DFT results

Q: What does HSE06 hybrid DFT give for CdTi(BO3)2 [R-3]?
A: The calculated band gap is 4.52 eV.

Q: What does HSE06 hybrid DFT give for Tb2H4Se [R-3m] (remark: 4f levels left out)?
A: The calculated band gap is 1.89 eV.

Task: estimate the HSE06 hybrid DFT result for potassium thioarsenite (K3AsS3) [P2_13].
Answer: calculated band gap 3.58 eV

Task: estimate the G0W0 with spin-orbit coupling result for BiGaTeO6 [P312].
Answer: calculated band gap 3.66 eV
In experiments on it, the band gap is 3.49 eV (298 K, UV-vis diffuse reflectance).

Q: What does r2SCAN+U give for YbVO3 [P-1]?
A: The calculated band gap is 0.00 eV.

Task: estimate the r2SCAN+U result for CaFeTeO6 [C2].
Answer: calculated band gap 0.49 eV

Q: What does HSE06 hybrid DFT give for Sc2Ti2O7 [Fd-3m]?
A: The calculated band gap is 3.96 eV.

Task: estimate the HSE06 hybrid DFT result for Nb3SBr6Cl [Cm].
Answer: calculated band gap 1.61 eV